With r²SCAN+rVV10, we obtain for orthorhombic BiCa₂O₄ [Pbam, #55] a mass density of 5.92 g/cc, a cohesive energy of the solid of 5.02 eV per atom and a DOS at EF of 0.31 per eV per atom.
Calculations on orthorhombic Fe₃Ga₂Mn₃ [Pmmm, #47] with r²SCAN, with independent particles yield an Im(ñ) of the film at 248 nm of 1.95 and a Re(ñ) of the film at 248 nm of 1.89.
Calculations on the (110) face of orthorhombic bismuth orthotantalate [Pbcn, #60] with r²SCAN+rVV10 yield a γ_surf of 0.62 J/m2.
With r²SCAN+rVV10, we obtain for hexagonal silicon diphosphate [P6₃/m, #176] a shear modulus G of 75 GPa and an E of 178 GPa.
With r²SCANh, we obtain for orthorhombic BT2 [Pnma, #62] a static dielectric constant ε0 of 17.8. Experimentally, BaTi2O5 (C2) has a static permittivity of 42 (ceramic, at 10 GHz).
With r2SCAN, we obtain for wurtzite-stannite Cu2CdGeS4 [Pmn21] a κL along a at 300 K (BTE, r2SCAN) of 4.86 W m⁻¹ K⁻¹, a κ_lat,b (300 K, BTE, r2SCAN) of 3.77 W m⁻¹ K⁻¹, a c-axis phonon thermal conductivity κph at T = 300 K (Boltzmann transport equation, r²SCAN meta-GGA) of 4.74 W m⁻¹ K⁻¹, a mean free path above which phonons carry half of the heat at 300 K (Boltzmann transport, r²SCAN) of 146.7 nm, an isotopically pure average lattice thermal conductivity at 300 K (r2SCAN, BTE) of 4.52 W m⁻¹ K⁻¹ and a four-phonon contribution to the total scattering rate of heat-carrying phonons at 300 K (BTE, r2SCAN) of 15.6 %.
Calculations on ScIn3S6 [R3] with r2SCAN yield a lattice thermal conductivity along the most conductive direction at 300 K (BTE, r2SCAN) of 3.11 W m⁻¹ K⁻¹.
Calculations on trigonal BaCu₄S₄ [P-3m1, #164] with r²SCAN+rVV10, with independent particles yield an Im(ñ) of the film at 365 nm of 1.02 and a Re(ñ) of the film at 365 nm of 2.67.
With r2SCAN, we obtain for orthorhombic AlPtSc [Pnma, #62] a K0 of 136 GPa.
With HSE06, we obtain for 2H-AgCoO2 [P63/mmc] a calculated minimum direct energy gap of 3.48 eV.
With HSE06, we obtain for cubic polonium(IV) oxide [Fm-3m, #225] a calculated minimum direct energy gap of 4.19 eV.
With r²SCAN+rVV10, we obtain for orthorhombic CdGeLi₂O₄ [Pmn2₁, #31] an electron DOS mass of 0.36 mₑ, a hole DOS mass of 6.38 mₑ, a smallest vertical gap to the next band up among states near the conduction band edge of 2.71 eV, a minimum directional electron effective mass of 0.33 mₑ, a maximum directional electron effective mass of 0.40 mₑ and a splitting between the spin-up and spin-down conduction band minima of 0.00 eV.
Calculations on monoclinic Co₂La₄Sn₅ [C2/m, #12] with r2SCAN yield a total magnetic moment per atom of 0.00 μB per atom.
Calculations on scheelite strontium tungsten oxide with Boltzmann equation in r²SCAN yield a wave-like tunneling fraction of the lattice thermal conductivity at 300 K from the Boltzmann transport equation with r2SCAN of 8.05 %, a κL anisotropy (max/min) at 300 K from the r²SCAN phonon BTE of 1.05, a lattice thermal conductivity along the least conductive direction at 300 K (BTE, r2SCAN) of 3.02 W m⁻¹ K⁻¹, a ⟨Γ/ω⟩ (phonon BTE, r2SCAN, 300 K) of 2.24 % and a κl,avg at T = 300 K (r²SCAN) of 3.12 W m⁻¹ K⁻¹. As measured, it has a thermal conductivity of 3 W/(m K) (single crystal, 298 K).
With optB86b-vdW, we obtain for trigonal AsHgSb [P3m1, #156] a total magnetic moment per atom of 0.00 μB per atom.
With PBEsol, we obtain for orthorhombic CuRhZr [Cmcm, #63] a shear modulus G of 57 GPa and an E of 153 GPa.
With DD-RSH-CAM with spin-orbit coupling, we obtain for rhombohedral Lu₆O₁₂U a calculated excess of the smallest direct bandgap over the fundamental bandgap at the DD-RSH-CAM level of 0.04 eV.
Calculations on monoclinic CaHoO₆V₂ [P2₁, #4] with r²SCAN+U (remark: without LO-TO splitting) yield an ω_max(Γ) of 671 1/cm.
Calculations on monoclinic CoCu₂O₄ [C2/m, #12] with r²SCAN+U yield a K0 of 151 GPa.
Calculations on rhombohedral K₂O₃Sn₂ with r2SCAN yield a total magnetic moment per atom of 0.00 μB per atom.
Calculations on tetragonal LaOPZn [P4/nmm, #129] with r2SCAN yield a mass density of 5.75 g/cc, an energy above the lowest-energy combination of other phases of -111 meV per atom and a cohesive energy of the solid of 5.00 eV per atom.
Calculations on Sc5Ge3 [P63/mcm] with PBEsol yield an electrical resistivity of a square nanowire 8 nm wide at 300 K of 112.7 μΩ·cm.
With G0W0 from r²SCAN, with spin-orbit coupling where it matters, averaged at 300 K, over all directions, we obtain for monoclinic AsCdPSi [Cc, #9] (start: r²SCAN, carriers: holes) a ⟨mh*⟩ (G₀W₀) of 0.333 mₑ.
Calculations on tetragonal CCoEr [P4₂/mmc, #131] (wavelength: 633, thickness: 10) with PBEsol yield a yellowness (b*) of 0.0, a CIELAB chroma C*ab of 3, an integrated solar absorptance A_sol of an optically flat surface of 47 %, a T_vis (daylight, 10 nm thick film) of 26 %, a width of the photon-energy range with indefinite permittivity of 0.08 eV and a polarization-dependent reflectance difference (633 nm) of 2 points.
With r2SCAN, we obtain for monoclinic FeLiO₆Sm₂ [P2₁/c, #14] a mean free path above which phonons carry half of the heat at 300 K (Boltzmann transport, r²SCAN) of 47.0 nm and a four-phonon contribution to the total scattering rate of heat-carrying phonons at 300 K (BTE, r2SCAN) of 4.5 %.
With r2SCAN, we obtain for rhombohedral Cu₂Mn₃S₈Ti [R-3m, #166] a calculated band gap Eg of 0.00 eV.
Calculations on tetragonal Fe2B [I4/mcm] with r2SCAN yield a maximum local moment m_max of 2.46 μ_B, a μ_0M_s of 1.97 T, an abs(P(EF)) of 58 % and an energy of the lowest non-ferromagnetic order relative to the ferromagnetic state of 164 meV per magnetic atom. In experiments on it, the ordered moment is 1.9 μB (tetragonal CuAl2-type, for Fe) and the saturation magnetisation is 1.51 T (293 K).
With r²SCAN+rVV10, we obtain for orthorhombic BiLaSb [Cmce, #64] a mass density of 8.14 g/cc, an energy above the lowest-energy combination of other phases of 27 meV per atom, a cohesive energy of the solid of 4.18 eV per atom and a DOS at EF of 0.26 per eV per atom.
With PBE0, of the electrons alone, at long wavelengths, we obtain for monoclinic Ca₂Hf₃O₈ [C2/m, #12] a Δn of 0.166 and a refractive index n of 1.841.
Calculations on tetragonal Ga₁₆Pd₃Y₄ [P4/mmm, #123] (wavelength: 633, thickness: 10) with PBEsol yield a smallest principal plasma frequency ħω_p of 2.48 eV, a second-largest principal plasma energy ħω_p as a fraction of the largest of 1, an optical reflectance for 633 nm light of 64 %, a plasmonic FOM (−Re ε/Im ε) at 633 nm of 0.15, a CIE L* of 84 and an a* value of 0.00.
Calculations on orthorhombic CdMg₂S₃ [Cmc2₁, #36] with r²SCAN+rVV10 yield an E_form of -1.36 eV per atom.
Calculations on cubic ordered In₀.₇₅Al₀.₂₅As [P-43m, #215] with HSE06 yield a calculated minimum direct energy gap of 1.04 eV.